Formula  Space group  Case  Method  Remark  Result  expt.
HgTe (mercury telluride)  F-43m  (001)-plane biaxial strain: +1.2%  r2SCAN  -  calculated band gap E_g 0.00 eV  unstrained HgTe (F-43m): band gap = 0 eV (a semimetal, at an unstated temperature)
Ba-Y compound BaY  Cmmm  -  PBEsol  -  volume per atom 39.5 Å^3/atom  -
Mn-Ni-Pt compound Mn2NiPt9  P-3m1  -  PBEsol  without LO-TO splitting  highest optical phonon frequency at Γ 216 cm⁻¹  -
CsH2I  Pmmn  -  r2SCAN  -  volume per atom 31.7 Å^3/atom  -
CaRu2As2 (calcium ruthenium arsenide)  I4/mmm  -  HSE06  -  density of states within about 0.2 eV of the Fermi energy 0.217 states/eV per atom  -
Au-Pd-Sn compound AuPdSn  F-43m  -  PBEsol  doubtful: the cell is unstable against strain in DFT  elastic tensor component C11 104.5 GPa; elastic tensor component C12 122.4 GPa; elastic tensor component C44 -16.21 GPa  -
CrIr5  Cmmm  on the lattice of CrCu5  LDA  -  density of states within about 0.2 eV of the Fermi energy 0.770 states/eV per atom  -
PbTi2SnO6  Amm2  +3.6% biaxial strain in the (001) plane, other dimensions held  r2SCAN  without LO-TO splitting  highest optical phonon frequency at Γ 851 cm⁻¹  -
Cs4InF5 (cesium indium fluoride)  I4  -  PBEsol  -  lowest zone-center optical phonon frequency (negative if imaginary) -65.53 cm⁻¹; average high-frequency dielectric constant 2.829; n_avg (long-wavelength limit, mean over directions) 1.682; signed birefringence (n_ε − n_ω) -0.008  -
Li-Ru compound Li3Ru  P6_3/mmc  in the unit cell of Mg3Ru  LDA  -  magnetic moment 0.25 μB per atom  -
AgScS2 (silver scandium sulfide)  P-4m2  -  vdW-DF  -  harmonic average of the effective mass of holes over crystal directions 1.191 m_e  -
Y-Cu-Ga compound YCu4Ga  Cmmm  -  PBEsol  -  E_f -0.32 eV per atom  -
K2TlVSe4 (potassium thallium vanadium selenide)  I-42m  pressurized to 0.5 GPa  LMBJ  -  calculated band gap E_g 1.68 eV  -
Ta2HfSnSe8 (tantalum hafnium tin selenide)  C2/m  -  r2SCAN  -  density of states within about 0.4 eV of the Fermi energy 0.315 states/eV per atom  -
InAlGa2Se6  Cm  -  MACE-MPA-0+D3(BJ) (machine-learned potential)  -  E_f -0.60 eV per atom  -
Cs2PoI6  I4/m  (001)-plane biaxial strain: +1.5%  HSEsol  -  calculated direct band gap 2.504 eV  -
tetragonal scheelite bismuth vanadate  -  uniaxial strain ε = -1% along [001]  WC  -  calculated direct band gap 2.124 eV  -
AgB (silver boride)  R-3m  -  PET-OMAD-S (machine-learned potential)  -  volume per atom 11.7 Å^3/atom  -
ordered HgS0.5Se0.5  P-4m2  -  r2SCAN  -  lowest zone-center optical phonon frequency (negative if imaginary) 11.95 cm⁻¹  -
In3Ga3PAs5  Pmm2  -  PET-OMAD-S (machine-learned potential)  -  Θ_D (elastic) 268.0 K  -
Ag3AuTe2  R32  -  PBEsol  -  volume per atom 24.1 Å^3/atom  Ag3AuTe2 (I4132): volume = 23.30 Å³/atom (diffraction)
SrCO3 (strontium carbonate)  Imm2  -  PBEsol  -  polycrystalline shear modulus in the Voigt-Reuss-Hill approximation 16.67 GPa; VRH Young's modulus 45.93 GPa; ν (Hill average) 0.378; polycrystalline longitudinal sound velocity 4.842 km/s; polycrystalline shear wave velocity 2.145 km/s  SrCO3 (Pnma): longitudinal speed of sound = 5.3 km/s (isotropic average from Brillouin elastic constants), transverse speed of sound = 2.8 km/s (isotropic average from Brillouin elastic constants); SrCO3 (strontianite (aragonite type), Pnma): shear modulus = 32 GPa (single crystal, 298 K, aggregate from single-crystal stiffnesses, Brillouin spectroscopy)
Y-Zr-Ni-Al compound YZrNi4Al2  P-6m2  in the unit cell of ScZrNi4Al2  WC  -  calculated band gap E_g 0.00 eV  -
CoTaO3  R-3  on the lattice of CoVO3  SCAN+rVV10  -  magnetic moment 0.40 μB per atom  -